Formula	Space group	System	Method	Remark	Result	lab value
CdZn5S4Se2	Pm, No. 6	Bi incorporated on the Se sublattice (Bi_{Se}) (site 1 of 2), substituted fraction x = 1/4	r2SCAN+D4	doubtful	net spin magnetic moment per cell 0.104 Bohr magnetons; maximum local spin moment 0.047 Bohr magnetons	-
CuTeSe	P213, No. 198	(0 0 1) face, 12.6 Å thick layer	OFR2	doubtful: it includes the strain energy of another functional's geometry	surface energy per unit area 0.3 J/m^2	-
In4GeS3	Pmmn, No. 59	-	DFT (PBEsol)	-	electronic density of states near the Fermi level (within about 0.4 eV) 0.228 states/eV per atom	-
Ti2CoCu	P4mm, No. 99	(1 1 0) face, 4.3 Å thick layer	r2SCAN+rVV10	-	electronic density of states near the Fermi level (within about 0.2 eV) 0.924 states/eV per atom; maximum local spin moment 1.312 Bohr magnetons	-
Ga5AlP6	Pmm2, No. 25	N incorporated on the P sublattice (N_{P}) (site 1 of 4), substituted fraction x = 1/12	PBE0-1/3	-	calculated largest spacing between adjacent energy levels near the Fermi level 2.637 eV; calculated gap between the highest occupied and lowest unoccupied levels 2.637 eV	-
In3AlAs3P	P4/mmm, No. 123	-	DFT (PBEsol)	-	electronic density of states near the Fermi level (within about 0.4 eV) 0.462 states/eV per atom	-
Zr3TiNi4Ge4	P-43m	-	hybrid DFT (HSE06)	-	Debye temperature (elastic) 463.5 K	-
zinc blende gallium monophosphide	F-43m, No. 216	-	DFT (r2SCAN)	-	a 5.451 Å	a = 5.451 Å (powder X-ray diffraction)